DFT results

According to DFT (LDA), CoRhAl2 in P4/mmm (on the lattice of CoNiAl2) has a DOS within ~0.2 eV of E_F of 0.413 states/eV per atom, an average Fermi velocity of 3.210 10⁵ m/s and a maximum spin magnetic moment on a single atom of 0.000 Bohr magnetons. According to AM05, strontium yttrium ruthenate (Sr₂YRuO₆) in R3̄ (remark: doubtful: it includes the strain energy of another functional's geometry) has a formation energy of -2.52 eV/atom. According to MS2, cubic BaPtAs has a theoretical energy band gap of 0.00 eV. At the PET-OMat-S (machine-learned potential) level, Ti₃Mo₃Al₂C₄ in P3m1 shows an isotropic shear modulus μ (Hill approximation) of 115.1 GPa, a Hill-averaged Young's modulus of 284.5 GPa, a C11 of 310.7 GPa, a C12 of 82.05 GPa, a C13 of 126.2 GPa and a C33 of 331.0 GPa. At the DFT-PBEsol level, BaSc2ZrO6 in P21/c shows a density ρ of 4.544 g/cc, a mean NN distance of 2.043 Å, a lattice parameter a of 10.69 Å, a unit-cell edge length b of 5.213 Å, a unit-cell parameter c of 5.465 Å and a cell angle beta (conventional cell) of 95.86 degrees. At the PBE+U level, CuNiInF6 in P42nm shows an average volume per atom of 13.3 A^3/atom. At the DFT-PBE level, Co3NiCu3Hg in P-6m2 shows a theoretical energy band gap of 0.00 eV. At the MACE-MPA-0 (machine-learned potential) level, Ga₅AlP₃Sb₃ in P3m1 shows a formation energy of -0.25 eV/atom. At the DFT (LDA) level, TiVO₄ in Pc (+2.25% biaxial strain in the (001) plane, other dimensions held) shows a DOS within ~0.4 eV of E_F of 0.355 states/eV per atom, a spin polarisation near the Fermi level of 75.93 % and a maximum spin magnetic moment on a single atom of 0.903 Bohr magnetons. At the PET-OMAD-S (machine-learned potential) level, HfZrNb3CN4 in Imm2 (-1% biaxial strain in the (001) plane) shows a total energy per atom referenced to zero strain of 3.465 meV/atom and an average in-plane stress (σ_xx + σ_yy)/2 (tensile > 0) of -4.990 GPa. At the DFT-r2SCAN level, SnGeGaSb₃S₈ in Pm shows a theoretical energy band gap of 0.00 eV. At the DFT-PBE level, CdCoO₂ in Cmmm (remark: doubtful) shows a DOS within ~0.4 eV of E_F of 0.826 states/eV per atom. According to DFT-PBE, ZrW₄Ti₃Si₈ in Pm has a DOS within ~0.4 eV of E_F of 0.621 states/eV per atom, a spin polarisation near the Fermi level of -0.11 % and a maximum spin magnetic moment on a single atom of 0.070 Bohr magnetons. At the DFT-PBEsol level, IrCu₃ in Pmm2 shows a mean NN distance of 2.541 Å, a lattice parameter a of 2.649 Å, a unit-cell edge length b of 4.221 Å, a unit-cell parameter c of 4.353 Å and a ⟨d⟩ from the Cu site to its 12 NNs of 2.585 Å. According to DFT-r2SCAN, Cu₂ZnV₃O₈ in C2/m has a maximum spin magnetic moment on a single atom of 1.220 Bohr magnetons. At the SevenNet-l3i5+D3(BJ) (machine-learned potential) level, ordered Ta₁.₅Nb₁.₅Br₈ in Cm shows a formation energy of -1.09 eV/atom. According to DFT-PBE, InGa5N6 in R3 (+1.6% biaxial strain in the (11-20) plane, other dimensions held) has an electron effective mass m* of 0.11 m₀. According to r2SCAN+rVV10, ordered Sn₀.₃Ge₀.₇ in R3m (+1.5% biaxial strain in the (0001) plane) has a DOS within ~0.2 eV of E_F of 0.096 states/eV per atom. At the SevenNet-l3i5 (machine-learned potential) level, VNi2Si in Fm-3m shows a softest optical mode frequency at q = 0 (negative if unstable) of 93.64 1/cm. According to PET-MAD-S 1.6 (machine-learned potential), 27R-silicon carbide (-1.6% uniaxial strain along [11-20]) has an average volume per atom of 10.2 A^3/atom. Experimentally, unstrained SiC (27-layer polytype, R3m) has a volume of 10.34 Å³/atom (diffraction). According to DFT-PBEsol, IrPtNi₂Si₄ in Pm (-1.2% biaxial strain in the (100) plane) has an average volume per atom of 13.1 A^3/atom. At the DFT-PBEsol level, RhPtO₄ in Cmmm (+1.5% uniaxial strain along [010]) shows a largest Rh–ligand distance in the first coordination shell of 1.980 Å and an average lateral strain of -0.248 %. According to DFT-PBEsol, AgIn in Imma has an average volume per atom of 20.2 A^3/atom. At the PBEsol+D3(BJ) level, CuTe₂I in P2₁/c (+4.5% shear strain between [001] and [010]) shows an orientationally averaged effective hole mass (harmonic average) of 0.640 m₀. According to CHGNet 0.3.0 (machine-learned potential), FeCoB₂ in Pmn2₁ (-3% uniaxial strain along [010]) has a total energy per atom referenced to zero strain of 3.005 meV/atom and an axial stress under uniaxial loading (tensile positive) of -3.985 GPa. At the TPSS level, AlBN₂ in R3m (+2% biaxial strain in the (0001) plane) shows a total energy per atom referenced to zero strain of 10.90 meV/atom and an average in-plane stress (σ_xx + σ_yy)/2 (tensile > 0) of 10.41 GPa. At the DFT-r2SCAN level, Nb₂SiC in P4/mmm shows an elastic Debye temperature θ_D of 579.4 K. At the MS2 level, InGaP2 in P-4m2 shows an orientationally averaged effective hole mass (harmonic average) of 0.218 m₀. According to DFT-HSE06, GeSi₂O₆ in C2 (+3.6% biaxial strain in the (010) plane) has a theoretical energy band gap of 6.10 eV. According to AM05, cubic hafnium oxide in Fm3̄m has a theoretical minimum direct energy gap of 3.786 eV. When HfO2 (phase not stated) is measured, the smallest direct gap is 5.9 eV. At the r2SCAN+D3(BJ)-ATM level, NaLaZr₂O₆ in Amm2 shows a softest optical mode frequency at q = 0 (negative if unstable) of -72.44 1/cm. According to DFT-PBE, Ni₂Cu₉Ga₂Sb in Amm2 has a maximum spin magnetic moment on a single atom of 0.000 Bohr magnetons.